Compound & Space group & System & Method & Remark & Volume [Å³ per atom] & experiment \\
\hline
Pt3Al & Pm-3m & +1.6% biaxial strain in the (001) plane & PET-OMat-S (machine-learned potential) & - & 15.2 & - \\
hexagonal B2NSb & P-6m2 & - & rev-vdW-DF2 & - & 15.6 & - \\
rhombohedral Ga6InAs7 & R3m & P = 8 GPa & PBEsol & - & 21.3 & - \\
rhombohedral TaLi7O6 & R3 & uniaxial strain ε = +1.5% along [1-100] & PBEsol & - & 9.2 & - \\
rhombohedral Co7Mo3Nb2Ta & R3m & - & r2SCAN & doubtful & 13.4 & - \\
monoclinic ordered Hf0.25Zr0.5Ti0.25Se2 & P2/m & biaxially strained by +1% in the (100) plane & r2SCAN+D3(BJ) & - & 24.9 & - \\
BiVO4 & Cmmm & - & PET-MAD-S 1.6 (machine-learned potential) & - & 12.8 & BiVO4 (Pbcn): volume 13.46 Å³/atom (diffraction) \\
cubic perovskite HgCsF3 & - & - & r2SCAN & - & 19.3 & volume 19.09 Å³/atom (diffraction) \\
trigonal ZrNbSiO6 & P3m1 & - & PBE & - & 10.0 & - \\
tetragonal Al8Cu2NiTi & P422 & biaxially strained by -2.4% in the (110) plane & SevenNet-l3i5 (machine-learned potential) & - & 15.2 & - \\
trigonal Fe8TaW3 & P3m1 & - & EAM (force field) & - & 12.9 & - \\
Sr2CuSbO6 & Fm-3m & +1% uniaxial strain along [001] & MACE-MPA-0 (machine-learned potential) & - & 12.9 & - \\
monoclinic Zn2MgTe3 & Cm & uniaxial strain ε = +3% along [100] & r2SCAN & - & 30.6 & - \\
trigonal ordered Hf0.5Zr1.5MoN3 & P-3m1 & - & PET-MAD-S 1.6 (machine-learned potential) & - & 11.6 & - \\
rhombohedral ZnSiO3 & R32 & uniaxial strain ε = +4.5% along [11-20] & PBEsol & - & 9.1 & unstrained ZnSiO3 (C2/c): volume 11.05 Å³/atom (diffraction) \\
MnP-type NiGe & - & - & PBE & - & 13.7 & volume 13.40 Å³/atom (diffraction) \\
CuAu-ordered Ga2PAs & P-4m2 & - & PBEsol & - & 21.3 & - \\
PbSnSSe & R3m & -1.6% biaxial strain in the (0001) plane & PBE+SOC & - & 26.9 & - \\
trigonal ordered InP0.5As0.5 & P3m1 & - & GFN1-xTB (tight binding) & - & 27.3 & - \\
WNbSi2 & Pmc21 & - & PBE & - & 15.0 & - \\
trigonal ordered Hg0.5Zn0.5Te & P3m1 & - & PET-OMAD-S (machine-learned potential) & - & 31.2 & - \\
rhombohedral C2Si5 & R3m & - & PET-OMAD-S (machine-learned potential) & - & 14.6 & - \\
tetragonal GaIn2As3 & I-4m2 & biaxially strained by +1.2% in the (001) plane & PET-OMat-S (machine-learned potential) & - & 28.0 & - \\
Mg3GeO4 & Cm & - & LDA & - & 10.5 & - \\
monoclinic ZrLaC4 & C2/m & - & SevenNet-0 (machine-learned potential) & doubtful: it relaxed to a cell whose proportions differ from the given one's by over 8% & 13.9 & - \\
wurtzite InN & - & - & optB88-vdW & - & 16.0 & volume 15.39 Å³/atom (diffraction) \\
trigonal YGa4InN6 & P3m1 & - & PBEsol & - & 13.0 & - \\
orthorhombic Al6P5As & C222 & - & PBEsol & - & 20.9 & - \\
MnCo2NiAl4 & Cmmm & Cmmm order with 71% unlike pairs & SevenNet-l3i5 (machine-learned potential) & - & 12.1 & - \\
triclinic ordered Si2.25Ge0.75N4 & P1 & biaxially strained by -1% in the (100) plane & PBE & - & 11.0 & - \\
cubic LiPtSi & F-43m & - & AM05 & - & 15.4 & - \\
tetragonal WBaO4 & - & - & PBEsol & - & 16.6 & - \\